CrGa4 in Immm by LDA (VWN) (remark: not the ground state) => density of electronic states g(E) within roughly 0.2 eV on either side of the Fermi level 0.345 states/eV per atom, spin polarization near EF -35.11 %, highest spin moment of any atom 1.963 μ_B
hexagonal SiGe3 in P-6m2, no. 187, +2% strain along [1-100], no Poisson relaxation by Tersoff (force field) => lowest Γ-point phonon frequency excluding acoustic modes (imaginary reported as negative) 74.89 1/cm
3C-SiC in F-43m, at 4 GPa by MEAM (force field) => cell volume per atom 10 Å³ per atom [measured: SiC (F-43m) at ambient pressure: volume = 10.35 Å³/atom (diffraction)]
CuAlPBr, 2D form by r2SCAN (remark: doubtful) => vacuum work function 4.5 eV
orthorhombic zirconium titanium oxide ZrTiO4 in P21212, no. 18 by r2SCAN => cell volume per atom 11 Å³ per atom
rhombohedral Pt-Ni-Ga compound PtNi3Ga4 in R3, no. 146, +1.5% equibiaxial strain in (0001) by PBE => unit-cell edge length a 6.819 Å, unit-cell parameter c 8.146 Å, ρ 9.871 g/cm^3, mean nearest-neighbour distance 2.456 Å, shortest Ni–neighbor distance in the first coordination shell 2.442 Å, maximum distance from Ni to its first-shell neighbors 3.015 Å
Cr3Ta3C4 in P-3m1, at 5 GPa by PBEsol => cell volume per atom 11 Å³ per atom
monoclinic Ga2B4N3P3 in Cm, no. 8 by PBEsol => formation energy -0.3 eV/atom
tetragonal Ni-Cu compound NiCu in P4/nmm, no. 129 by PBE => formation energy 0.0 eV/atom
tetragonal tantalum tin titanium oxide Ta2SnTiO8 in I-42m, no. 121 by r2SCAN+rVV10 => cell volume per atom 11 Å³ per atom
trigonal Cd2Zn2S3Se in P3m1, no. 156 by PBEsol => conduction-band effective mass 0.11 m_e
Ti4TeS3 in P-6m2, +3% shear strain between [1-100] and [11-20] by GFN1-xTB (tight binding) => density of electronic states g(E) within roughly 0.2 eV on either side of the Fermi level 4.500 states/eV per atom
antifluorite Rb2Se by r2SCAN => temperature of fusion (T_fus) 950.0 K [measured: melting point = 1006 K (antifluorite)]
orthorhombic Au2PbPSb in Amm2, no. 38, +3% equibiaxial strain in (001) by PBE => unit-cell edge length a 12.46 Å, lattice parameter b 3.724 Å, unit-cell parameter c 11.93 Å, ρ 9.050 g/cm^3, mean nearest-neighbour distance 2.544 Å, shortest Sb–neighbor distance in the first coordination shell 2.566 Å
LuBiAl2O6 in P4/mmm by MACE-MPA-0 (machine-learned potential) => cell volume per atom 10 Å³ per atom
Cs4I3Br in Im-3m, at 1.5 GPa by PET-OMat-S+D3(BJ) (machine-learned potential) => cell volume per atom 42 Å³ per atom
NaLiS2 in P3m1, +1.5% biaxial strain in the (0001) plane, other dimensions held by PBEsol+D3 (remark: doubtful) => hole effective mass (harmonic mean over directions) 1.290 m_e
cinnabar-type HgO by r2SCAN+D3(BJ) => formation energy -0.4 eV/atom [measured: formation enthalpy = -21.4 kcal/mol (hexagonal, 298 K)]
tetragonal gallium aluminum antimonide GaAlSb2 in P-4m2, no. 115 by r2SCAN (remark: doubtful) => static relative permittivity 14
orthorhombic GeWO5 in Pmc21, no. 26 by PBEsol => ρ 6.516 g/cm^3, mean nearest-neighbour distance 1.883 Å, unit-cell edge length a 3.693 Å, lattice parameter b 7.943 Å, unit-cell parameter c 5.846 Å, mean distance between the germanium site and the 6 closest atoms 1.930 Å
α-PbO2-type TiO2, -1.5% strain along [001], no Poisson relaxation by GFN1-xTB (tight binding) (remark: without LO-TO splitting) => highest-frequency Γ mode without LO–TO splitting 719 1/cm [measured: unstrained TiO2 (rutile, P42/mnm): highest zone-centre phonon = 826 cm⁻¹ (single crystal, B2g mode)]
orthorhombic ZnGeN2 in Pna21, +1% biaxial strain in the (001) plane, other dimensions held by PBE => elastic strain energy 2.523 meV atom⁻¹, mean in-plane normal stress in the tension-positive convention 3.926 GPa
monoclinic BiSbSeTe2 in C2/m, no. 12, -1.5% equibiaxial strain in (100) by PBE+D3(BJ) => unit-cell edge length a 20.09 Å, lattice parameter b 4.178 Å, unit-cell parameter c 7.245 Å, ρ 7.317 g/cm^3, mean nearest-neighbour distance 2.983 Å, shortest Te–neighbor distance in the first coordination shell 2.955 Å
hexagonal Mn3Ni3SbP2 in P-6, no. 174 by PBE => density of electronic states g(E) within roughly 0.2 eV on either side of the Fermi level 0.722 states/eV per atom, spin polarization near EF -37.54 %, highest spin moment of any atom 2.450 μ_B